hcp Ru in P63/mmc, at 2 GPa
functional: WC
mean atomic volume: 13.4 Å3/atom
experimental value: Ru (P63/mmc) at ambient pressure: volume = 13.55 Å³/atom (diffraction)

NiSnSe in P2<sub>1</sub>3
functional: MACE-MPA-0 (machine-learned potential)
mean atomic volume: 18.9 Å3/atom

GeSi<sub>4</sub>C<sub>5</sub> in R3m, pressure: 1.5 GPa
functional: GFN1-xTB (tight binding)
mean atomic volume: 12.0 Å3/atom

B27 TiSi, uniaxially strained by +2.4% along [001]
functional: GGA-PBEsol
mean atomic volume: 14.7 Å3/atom

KNbO<sub>3</sub> in Pm-3m, +2.25% (001) biaxial strain
functional: PET-OMAD-S (machine-learned potential)
mean atomic volume: 13.2 Å3/atom
experimental value: unstrained KNbO3 (P4mm): volume = 12.98 Å³/atom (diffraction)

HfMn2Ru9 in R3m
functional: GGA-PBE
mean atomic volume: 14.0 Å3/atom

ordered In0.5Al0.5GaAsBi in No. 6
functional: GGA-PBEsol
mean atomic volume: 28.4 Å3/atom

rhombohedral RbGeI<sub>3</sub>, +3% (10-10) biaxial strain
functional: PET-MAD-S 1.6 (machine-learned potential)
mean atomic volume: 46.0 Å3/atom
experimental value: unstrained RbGeI3 (Pm-3m): volume = 43.07 Å³/atom (diffraction)

C<sub>2</sub>GeSi in R3m
functional: GGA-PBE
mean atomic volume: 11.4 Å3/atom

Al<sub>2</sub>PBi in R-3m
functional: revPBE+D3(BJ)
mean atomic volume: 19.6 Å3/atom

MgCd2ZnO4 in P3m1
functional: SevenNet-l3i5 (machine-learned potential)
mean atomic volume: 14.6 Å3/atom

Mg<sub>4</sub>SnGeSi<sub>2</sub>O<sub>12</sub> in P1, -1% (100) biaxial strain
functional: SevenNet-l3i5 (machine-learned potential)
mean atomic volume: 12.2 Å3/atom

NiCu<sub>3</sub> in Cmmm, +2.4% (100) biaxial strain
functional: GGA-PBEsol
mean atomic volume: 11.4 Å3/atom

Cu<sub>2</sub>NiSn in Pmmn
functional: SevenNet-0 (machine-learned potential)
mean atomic volume: 13.7 Å3/atom
experimental value: Cu2NiSn (Fm-3m): volume = 13.26 Å³/atom (diffraction)

LiScTe<sub>2</sub> in R-3m
functional: PET-OMat-S (machine-learned potential)
mean atomic volume: 26.2 Å3/atom

CdHg<sub>5</sub>S<sub>6</sub> in C2
functional: PET-OMat-S (machine-learned potential)
mean atomic volume: 26.2 Å3/atom